{"compound": "Hf2ZrSe6", "space_group": "C2/m, monoclinic", "system": "two-dimensional (2D) nanosheet, 1-layer", "method": "vdW-DF-cx", "computed band gap [eV]": 0.43}
{"compound": "AlAs", "method": "DFT (PBEsol)", "computed band gap [eV]": 1.43, "expt.": "band gap = 2.16 eV (cubic, indirect)"}
{"compound": "B3 MgO", "method": "HSE06@PBE", "computed band gap [eV]": 5.08, "expt.": "MgO (rock-salt, Fm-3m): band gap = 7.8 eV (approximate)"}
{"compound": "(100) InGaAlSb3 surface", "space_group": "Imm2, orthorhombic", "system": "11.1 Å thick film", "method": "DFT (PBEsol)", "computed band gap [eV]": 0.45}
{"compound": "BaPbHf2O6", "space_group": "P4/mmm", "method": "DFT (PBE)", "computed band gap [eV]": 3.36}
{"compound": "ε-GaTe", "space_group": "P-6m2, hexagonal", "system": "two-dimensional (2D) nanosheet, 1-layer", "method": "r2SCAN+D3(BJ)", "computed band gap [eV]": 1.83, "expt.": "GaTe (C2/m): band gap = 1.67 eV (nanostructure, 4 layers, room-temperature photoluminescence peak)"}
{"compound": "Sn2AsBr", "space_group": "Pmn21", "method": "SCAN", "computed band gap [eV]": 0.39}
{"compound": "ZrSnTe4", "space_group": "P2/m, monoclinic", "system": "two-dimensional (2D) nanosheet, 1-layer", "method": "DFT (LDA)", "computed band gap [eV]": 0.00}
{"compound": "Ga2LaYO6", "space_group": "R32, rhombohedral", "method": "hybrid DFT (HSE06)", "computed band gap [eV]": 5.22}
{"compound": "LiAlH4", "space_group": "P-43m", "method": "hybrid DFT (HSE06)", "computed band gap [eV]": 5.05}
{"compound": "Zn2PI", "system": "two-dimensional (2D) nanosheet", "method": "HSE06@PBE", "computed band gap [eV]": 2.15}
{"compound": "(11-20) ordered Cd0.5Hg0.5S surface", "space_group": "P3m1, trigonal", "system": "6.3 Å thick film", "method": "HSE06@PBE", "computed band gap [eV]": 2.47}